CsBrO3 (space group #160); DFT (r2SCAN); magnetization M: 0.00 Bohr magnetons per atom
Fe8O9 (space group #147); r2SCAN+U; maximum atomic magnetic moment μ_max: 3.97 μB; saturation magnetisation μ_0M_s: 0.00 T; E(lowest non-FM order) − E(FM): -44 meV per magnetic atom
Li3NiOF3 (space group P4/mmm); r2SCAN+U fit to orders; magnon bandwidth W from a fit to the energies of magnetic configurations: 91 meV; θ_CW (fit to energies of magnetic configurations): -350 K; magnon velocity from energy mapping: 38.0 km/s; mean-field Néel temperature T_N from energy mapping: 337 K
Zn2NCl (space group Pna21); DFT (PBE); formation enthalpy: -0.49 eV per atom
B1 CaS; HSEsol; formation enthalpy: -2.37 eV per atom [measured: formation enthalpy -480 kJ/mol (298 K)]
RaMn2ThO6 (space group #123); DFT (r2SCAN); spontaneous volume magnetostriction ω_s relative to the non-magnetic state: 7.27 %; magnetic deformation Σ_M: 2.21 %
RhIrSi (space group #62); DFT (PBE); formation enthalpy: -0.61 eV per atom
CaBe(CO3)F2 (space group Pma2); DFT (r2SCAN); magnetization M: 0.00 Bohr magnetons per atom
CoBeP (space group #62); DFT (PBE); volume per atom: 10.7 Å³/atom
SrLaScO4 (space group #36); DFT (PBE); formation enthalpy: -3.26 eV per atom
ScRh3B (space group #83); DFT (r2SCAN) (remark: the magnetic order is undecided); maximum atomic magnetic moment μ_max: 1.96 μB; saturation magnetisation μ_0M_s: 0.13 T; magnitude of the spin polarization at the Fermi level: 14 %
AuSCl (space group #11); HSE06+D3; theoretical minimum vertical gap between the valence and conduction bands: 1.02 eV; calculated density: 7.11 g/cm³; formation energy with respect to competing phases: 97 meV per atom
CsInO2 (space group #166); r2SCANh; theoretical minimum vertical gap between the valence and conduction bands: 3.59 eV; calculated density: 6.90 g/cm³; formation energy with respect to competing phases: 51 meV per atom
FrCsSn2I6 (space group #225); hybrid DFT (HSE06); theoretical minimum vertical gap between the valence and conduction bands: 0.51 eV
MnTeO3 (space group #9), element: Mn; PBEsol+U+V; mean Hubbard parameter U from linear-response calculations: 6.68 eV; mean linear-response V (metal–ligand): 0.87 eV; fraction of d character at the top of the valence band in PBEsol+U+V: 21 %
Ba3MnNb2O9 (space group P-3m1); r2SCAN+U; lower of the donor d fraction at the top of the valence band and the acceptor d fraction at the bottom of the conduction band: 55 %